Relaxed structures from a DFT study of AlAs (F-43m) with Cd on 6.25% of the Al sites (1.4×10²¹ cm⁻³); periodic array of neutral dopants, at the undoped r2SCAN lattice

They can include metastable forms, forms that only their symmetry keeps from distorting, and reference structures, such as a clean host or a free molecule. Many lattices were held, and may come from another functional.

A doped cell (Al15CdAs16), relaxed in r2SCAN on the undoped crystal's lattice:
{"group": "I-43m", "cell": {"a": 11.357}, "sites": [["Al", "6b", 0, 0, 0.5], ["Al", "24g", 0.0011, 0.2513, 0.2513], ["As", "8c", 0.1319, 0.1319, 0.1319], ["As", "24g", 0.1237, 0.1237, 0.6257], ["Cd", "2a", 0, 0, 0]]}
